Calculated properties

TaN [P-62m, #189], (10-10) biaxial strain, ε = +0.75% by PBEsol -> mean density of states in a window of roughly ±0.2 eV centred on EF 0.098 states/eV per atom, elastic strain energy 2.634 meV per atom, ⟨σ∥⟩ (tension positive) 4.939 GPa
FeVO4 [Cmmm] by LAK -> mean density of states in a window of roughly ±0.2 eV centred on EF 0.360 states/eV per atom, spin polarisation near the Fermi level -18.43 %, maximum local spin moment 1.599 μB; vs observed: FeVO4 (P-1): ordered moment 4.51 μB (for Fe, the largest of three sites, along the ellipse's major axis, at 2 K, by neutron diffraction)
NbO2 [I4_1/amd, #141], (001) biaxial strain, ε = +3% by WC -> mean density of states in a window of roughly ±0.2 eV centred on EF 0.315 states/eV per atom
CoNi3Ge2Si2 [Pm, #6], in the CoPt3Ge2Si2 lattice by r2SCAN -> mean density of states in a window of roughly ±0.2 eV centred on EF 0.387 states/eV per atom
ordered In0.6Ga0.4Sb [R3m, #160], (0001) biaxial strain, ε = +0.75% by LDA (remark: doubtful) -> mean density of states in a window of roughly ±0.2 eV centred on EF 0.032 states/eV per atom
V2O5 [Cmmm, #65], in the Ta2O5 lattice by PBE -> mean density of states in a window of roughly ±0.2 eV centred on EF 0.308 states/eV per atom
NbWS4 [Cm, #8], (100) biaxial strain, ε = +1% by r2SCAN+D3(BJ) -> mean density of states in a window of roughly ±0.2 eV centred on EF 0.381 states/eV per atom, elastic strain energy 3.093 meV per atom, ⟨σ∥⟩ (tension positive) 2.759 GPa
Fe4C2AsCl [P-6m2] by PBEsol -> mean density of states in a window of roughly ±0.2 eV centred on EF 0.708 states/eV per atom, spin polarisation near the Fermi level -44.23 %, maximum local spin moment 1.119 μB